Calculated properties

* C7Si [P-4m2]: SevenNet-0 (machine-learned potential) ΔEf 0.15 eV/atom
* MgCa [Pm-3m]: HSE06 ΔEf -0.08 eV/atom
* ScMn2Ga5 [I4/mmm], ferromagnetic: rev-vdW-DF2 (remark: doubtful: it includes the strain energy of another functional's geometry) ΔEf -0.31 eV/atom
* YIn3Ge4O14 [R-3m]: MS-PBEl (remark: doubtful: it includes the strain energy of another functional's geometry) ΔEf -1.81 eV/atom
* TaNb2Mo3 [I4/mmm], I4/mmm-ordered, unlike-pair fraction 67%: r²SCAN+SOC (remark: doubtful: it includes the strain energy of another functional's geometry) ΔEf -0.16 eV/atom
* TaNbS5 [P4/nmm]: LDA (remark: doubtful: it includes the strain energy of another functional's geometry) ΔEf -0.70 eV/atom
* TaIr5 [C2/m]: PBEsol ΔEf -0.35 eV/atom
* HfAl12 [Fm-3m]: HSE06 (remark: doubtful: it includes the strain energy of another functional's geometry) ΔEf 0.62 eV/atom
* C8H4As2 [P2_1/c]: LDA (remark: doubtful: it includes the strain energy of another functional's geometry) ΔEf 0.46 eV/atom
* SrNi3O4 [Cmmm]: r²SCAN-L (remark: doubtful: it includes the strain energy of another functional's geometry) ΔEf -1.43 eV/atom
* Ga2Bi2Se5 [P-3m1]: LDA (remark: doubtful: it includes the strain energy of another functional's geometry) ΔEf -0.35 eV/atom
* ordered Na0.75Li0.25O [Amm2]: PBEsol ΔEf -1.12 eV/atom
* C8H6CrO4 [P-1]: LDA (remark: doubtful: it includes the strain energy of another functional's geometry) ΔEf -0.38 eV/atom
* AgSbSe [Pnma]: SG4 ΔEf -0.01 eV/atom
* NbNi3 [R-3m]: WC (remark: doubtful: it includes the strain energy of another functional's geometry) ΔEf -0.28 eV/atom; vs experiment: NbNi3 (Pmmn): formation enthalpy -130 kJ/mol (give or take 0.049, by calorimetry)
* WCr10 [C2/m]: PET-OMat-S (machine-learned potential) ΔEf 0.03 eV/atom
* Hf2MoSiC4 [P3m1], P3m1 order with 30% unlike pairs: PBEsol ΔEf 0.06 eV/atom
* TiIr [P4/mmm]: r²SCAN ΔEf -0.93 eV/atom
* ScPt5Sb [P4/mmm]: LDA (remark: doubtful: it includes the strain energy of another functional's geometry) ΔEf -0.69 eV/atom
* C22H15I2O6P [P1]: rVV10 ΔEf -0.33 eV/atom
* FeCu3C6N6 [P-31m]: mBEEF (remark: doubtful: it includes the strain energy of another functional's geometry) ΔEf 0.26 eV/atom
* Au2Al2C3 [R3m]: PET-MAD-S 1.6 (machine-learned potential) ΔEf 0.78 eV/atom
* InGaNAs [Cm]: PET-OMat-S (machine-learned potential) ΔEf -0.04 eV/atom
* CrCo2Ge [Fm-3m]: r²SCAN-L ΔEf -0.12 eV/atom